Calculated properties

In$_3$Sc$_4$N$_7$ in Imm2, O$_{\mathrm{N}}$ (site 3 of 7), 1 in every 14 substituted by HSE06 (remark: doubtful: the k-mesh, or the interpolation on it, may be too coarse) => calculated widest band gap in the vicinity of the Fermi level 2.175 eV
Cd$_{15}$MnAs$_{32}$ in I222 by HSE06 => calculated widest band gap in the vicinity of the Fermi level 0.936 eV, calculated ε(lowest unoccupied) − ε(highest occupied) 0.936 eV, highest spin moment of any atom 4.611 Bohr magnetons
Na2CdSnTe4 in I-4, Ge substituting for Sn, 1 in 4 by RS-DDH => calculated widest band gap in the vicinity of the Fermi level 2.057 eV, calculated ε(lowest unoccupied) − ε(highest occupied) 2.057 eV
Ti2VO6 in P42/mnm, neutral V vacancy, 36-atom cell by r2SCAN0 => calculated widest band gap in the vicinity of the Fermi level 2.270 eV, calculated ε(lowest unoccupied) − ε(highest occupied) 0.000 eV, highest spin moment of any atom 0.125 Bohr magnetons
GeAs$_2$Te$_4$ in R-3m, Ti$_{\mathrm{Ge}}$, 1 in every 4 substituted by rVV10 (remark: doubtful: the moment doesn't fit the electron count, so bands are partly filled on this k-mesh) => calculated widest band gap in the vicinity of the Fermi level 0.220 eV, calculated ε(lowest unoccupied) − ε(highest occupied) 0.000 eV
Y2Sc4O9 in Cm, S substituting for O (site 7 of 9), 11.1% S by r2SCAN => calculated widest band gap in the vicinity of the Fermi level 2.417 eV, calculated ε(lowest unoccupied) − ε(highest occupied) 2.417 eV
Cr$_2$AgScO$_8$ in I-4m2, neutral V$_{\mathrm{Cr}}$ (site 1 of 2), 36-atom host supercell by HSE06 => calculated widest band gap in the vicinity of the Fermi level 1.784 eV, calculated ε(lowest unoccupied) − ε(highest occupied) 1.784 eV, total spin magnetic moment of the cell 4 Bohr magnetons, highest spin moment of any atom 0.629 Bohr magnetons
NaInTiF6 in P312, neutral F vacancy, 27-atom cell by PBEsol => calculated widest band gap in the vicinity of the Fermi level 2.667 eV, calculated ε(lowest unoccupied) − ε(highest occupied) 0.000 eV
ZrS$_3$ in P2$_1$/m by HSE06+D3(BJ) => calculated widest band gap in the vicinity of the Fermi level 2.029 eV, calculated ε(lowest unoccupied) − ε(highest occupied) 2.029 eV; vs lab value: band gap = 1.91 eV
Cu$_3$CaO$_4$ in Cmmm, S$_{\mathrm{O}}$, x_S = 12.5% by r2SCAN => calculated widest band gap in the vicinity of the Fermi level 0.975 eV, calculated ε(lowest unoccupied) − ε(highest occupied) 0.229 eV
tetradymite-type Bi$_2$Se$_2$Te by LDA => calculated widest band gap in the vicinity of the Fermi level 0.669 eV, calculated ε(lowest unoccupied) − ε(highest occupied) 0.669 eV; vs lab value: Bi2Se2Te (alloy, R-3m): band gap = 0.25 eV (ARPES at 10-80 K)
Zn$_4$Cd$_4$S$_3$Se$_5$ in P3m1 by HSE06 => calculated widest band gap in the vicinity of the Fermi level 1.776 eV, calculated ε(lowest unoccupied) − ε(highest occupied) 1.776 eV